First-principles data

crystal	symmetry	system	theory	remark	V/N [A^3/atom]	lab value
Al3LuO6	No. 146	-	SevenNet-0 (machine-learned potential)	-	9.7	-
Hf3Si4Zr	No. 6	-	r2SCAN meta-GGA	-	17.1	-
S2Zr	No. 137	-	PET-MAD-S 1.6+D3(BJ) (machine-learned potential)	-	20.8	-
AlB2N3	No. 42	-	optB88-vdW	-	10.1	-
Ga2Ge2Te5	No. 164	-	rev-vdW-DF2	-	27.2	-
Al2PSbZr4	No. 6	+1.5% equibiaxial strain in (001)	MACE-MPA-0 (machine-learned potential)	-	19.7	-
Be12Co	I4/mmm	-	GGA-PBEsol	-	8.0	-
Ba2S6TiZr	No. 164	-3.6% equibiaxial strain in (11-20)	GGA-PBEsol	-	22.2	-
Y3BAs4	P3m1	at 8 GPa	DFT-LDA	-	23.6	-
CoFeNi	No. 107	-	EAM (force field)	-	11.2	-
ScTi4AlN2	P-6m2	-	GGA-PBEsol	-	13.8	-
CaCO3	Ama2	-	MACE-MPA-0 (machine-learned potential)	-	12.8	volume = 12.51 Å³/atom (293 K, diffraction)
Al2In4N5P	No. 8	-	GGA-PBEsol	-	15.0	-
BeHg2MgO4	No. 47	under 3 GPa	GGA-PBE	-	12.0	-
SSe3Ti2	No. 156	-	DFT-LDA	-	19.2	-
NaTl-type LiZn	No. 227	-	GGA-PBEsol	doubtful	13.9	volume = 15.14 Å³/atom (diffraction)
Cu3Ni	No. 139	-	GGA-PBEsol	-	11.1	-
AsGa2In4P5	No. 6	+1% equibiaxial strain in (100)	GGA-PBE	-	25.2	-
hexagonal close-packed La	-	-	GGA-PBEsol	-	34.5	La (Fm-3m): volume = 37.03 Å³/atom (diffraction)
fcc Pd	-	-2% equibiaxial strain in (110)	GGA-PBE	-	15.2	unstrained Pd (Fm-3m): volume = 14.71 Å³/atom (diffraction)
AsAuO6Sn2	No. 25	-	PET-MAD-S 1.6 (machine-learned potential)	-	13.7	-
Zr2Se3S	Cm	-	SevenNet-l3i5+D3(BJ) (machine-learned potential)	-	24.1	-
GeMgN2	No. 14	-2% equibiaxial strain in (010)	revTPSS	-	12.1	-
CaMg7Sn4	No. 215	-	PET-OMAD-S+D3(BJ) (machine-learned potential)	-	25.4	-
MnS	No. 119	-2% equibiaxial strain in (001)	GGA-PBEsol	-	19.1	unstrained MnS (F-43m): volume = 21.95 Å³/atom (diffraction)
Al2CdMgSc4	No. 166	-3% equibiaxial strain in (10-10)	PET-OMat-S (machine-learned potential)	-	20.1	-
Si2GeSn	P-4m2	-	GGA-PBEsol	-	24.1	-
Si3Y	No. 221	under 10 GPa	GGA-PBEsol	-	15.7	-
AuSn	No. 194	-	GGA-PBEsol	-	26.9	-
Ru2NbN3	P-3m1	-	SevenNet-0 (machine-learned potential)	doubtful: it relaxed to a cell whose proportions differ from the given one's by over 8%	11.3	-
Ag2O7P2Pb	No. 2	-1% [100] uniaxial strain	SevenNet-l3i5 (machine-learned potential)	-	14.9	unstrained Ag2O7P2Pb (P-1): volume = 14.17 Å³/atom (diffraction)
brookite TiO2	Pbca	+3% biaxial strain in the (100) plane	rigid-ion Morse (force field)	-	11.2	unstrained TiO2 (Pbca): volume = 10.72 Å³/atom (diffraction)